Simulation summary

hexagonal Li3Sb (P63/mmc), under +2.4% of biaxial strain in the (0001) plane / PBEsol+D3(BJ) / calculated widest gap near the Fermi level 1.488 eV / calculated gap between filled and empty levels 1.488 eV; vs measured: Li3Sb (hexagonal, P63/mmc): band gap 1.0 eV (n-type)
Mg2S5Zn3 (Imm2, orthorhombic), neutral missing zinc atom (site 2 of 2), simulation box of 30 atoms / r2SCAN / mean outward shift of the defect site's first shell of neighbours 0.014 Å / largest shift of a host atom 0.093 Å
HfRh6Al5 (C2/m), neutral Hf-on-Al antisite (site 2 of 3), 36-atom cell / SCAN / density of states within about 0.4 eV of the Fermi level 0.413 states/eV per atom
Pt4SSe2Te5 (P3m1, trigonal) / r2SCAN+rVV10 / density of states within about 0.4 eV of the Fermi level 0.332 states/eV per atom
Pd3Sn (R-3m, rhombohedral) / SCAN+rVV10 / volume 15.8 Å³ per atom; vs measured: Pd3Sn (Pm-3m): volume 15.61 Å³/atom (diffraction)
Cl2PtTe, neutral missing platinum atom in a sheet, simulation box of 32 atoms / HISS (remark: doubtful) / electron affinity 5.63 eV
Ta7V6 (R-3m) / PBEsol (remark: without LO-TO splitting) / highest zone-center phonon 341 cm⁻¹
AgCu5 (Amm2), (010) surface, 6.6 Å film / HSE06 / density of states within about 0.2 eV of the Fermi level 0.209 states/eV per atom
In4SSe3 (R3m, rhombohedral), tin on the indium site (site 1 of 4), 1 out of 16 / rVV10 / substitution energy 0.96 eV
AgCu3Ge2S6 (P1, triclinic) / r2SCAN / formation energy -0.38 eV per atom
AuFePd3 (C2/c, monoclinic) / r2SCAN / magnetic moment 0.81 μB per atom
Hf2Zr4TiN7 (Cm) / PBEsol / density of states within about 0.4 eV of the Fermi level 0.335 states/eV per atom
Fe2RhZr3 (P4/mmm, tetragonal) / PBEsol (remark: without LO-TO splitting) / highest zone-center phonon 239 cm⁻¹
Fe2MnNi (I4/mmm, tetragonal), neutral iron-on-nickel antisite defect, simulation box of 36 atoms / r2SCAN (remark: doubtful: it relaxed to a cell whose proportions differ from the given one's by over 8%) / density of states within about 0.4 eV of the Fermi level 0.741 states/eV per atom / spin polarisation near the Fermi level -50.42 % / net spin moment of the cell 89.55 μB / largest spin moment on one atom 3.561 μB
Br2Cl3Tl5 (C2/m, monoclinic) / r2SCAN / lattice constant a 16.52 Å / lattice constant b 4.473 Å / lattice constant c 11.71 Å / β of the conventional cell 126.5 °
CoPd2 (I4/mmm) / MEAM (force field) (remark: without LO-TO splitting) / highest zone-center phonon 290 cm⁻¹
NaP (P212121), (001) surface, 10.0 Å film / r2SCAN+rVV10 / ionization energy 2.68 eV
(11-20)-oriented BiGeLiTe3 surface (P3m1, trigonal), 4.3 Å thick film / LDA / calculated band gap 1.07 eV
As2LaPd7 (I4/mmm, tetragonal) / r2SCAN / density of states within about 0.2 eV of the Fermi level 0.421 states/eV per atom
(101)-oriented Cu2PSe4 surface (I-42m, tetragonal), 14.5 Å thick film / r2SCAN / calculated band gap 0.00 eV
Ni7P4Sc3 (C2/m, monoclinic), neutral missing scandium atom (16-fold site), simulation box of 28 atoms / rMS-RPBEl / density of states within about 0.4 eV of the Fermi level 0.586 states/eV per atom
HfTaAu (P4/nmm), (100) surface, 10.3 Å film / optB88-vdW / work function 4.13 eV
Nb2CuCS2 (P3m1), (11-20) surface, 6.6 Å film / HSEsol / work function 4.63 eV
Cl6Mn2Pb (P-31m, trigonal) / PBEsol+DMFT / largest lasting moment of a d shell in the paramagnet 4.865 μB / largest instantaneous moment of a d shell 4.878 μB